HSE06@PBE gives MgTe in P63/mmc (at 8 GPa) a calculated band-gap energy of 1.37 eV. Experiment gives MgTe (F-43m) at ambient pressure a band gap of 3.67 eV (2 K).
PBE predicts that BaO2 in I4/mmm (on the lattice of SrO2) (remark: without LO-TO splitting) has a highest phonon wavenumber at q = 0 (without LO–TO splitting) of 888 1/cm. Experimentally, unstrained BaO2 (I4/mmm) has a highest zone-centre phonon of 843 cm⁻¹ (powder, Raman).
PBE gives rhombohedral Sb in R-3m (+2.25% biaxial strain in the (11-20) plane, other dimensions held) a calculated band-gap energy of 0.00 eV. When unstrained Sb (amorphous) is measured, the band gap is 0.1 eV.
r2SCAN predicts that Sr2ZrTiO6 in I4/m (-2.25% uniaxial strain along [110]) (remark: doubtful) has an electron effective mass of 0.82 m_0.
PBE predicts that MgY2GeS6 in P-6m2 (at 2 GPa) has an a of 4.203 Å, a cell length c of 15.01 Å, a mass density of 3.377 g/cm³, a mean nearest-neighbour distance of 2.492 Å, a shortest bond length from Ge to its first coordination sphere of 2.373 Å and a maximum first-shell Ge–neighbour separation r_max of 2.426 Å.
PBEsol gives LaYSc2O6 in R32 a calculated band-gap energy of 3.87 eV.
PBE+D3(BJ) gives VPtSe4 in P-3m1 a DOS within ~0.2 eV of EF of 0.436 states/eV per atom, a spin polarisation near the Fermi level of 77.14 % and a maximum atom-resolved spin moment of 1.404 μB.
PBEsol predicts that ordered Zr0.5Hf0.5Se2 in P-4m2 has a volume per atom of 23.1 Å3/atom.